VO2 (P-1): calculated and measured properties

### Band gap
| source | value | notes |
|---|---|---|
| expt. | 0.6 eV | infrared micro-reflectance and micro-ellipsometry |
| LDA | 0.00 eV | calculated |
| HSE06 | 1.78 eV | calculated |
| PBEsol+DMFT | 0.89 eV | calculated |
| r2SCAN | 0.00 eV | calculated |
| r2SCAN+U | 0.14 eV | calculated |
| PBEsol | 0.00 eV | calculated |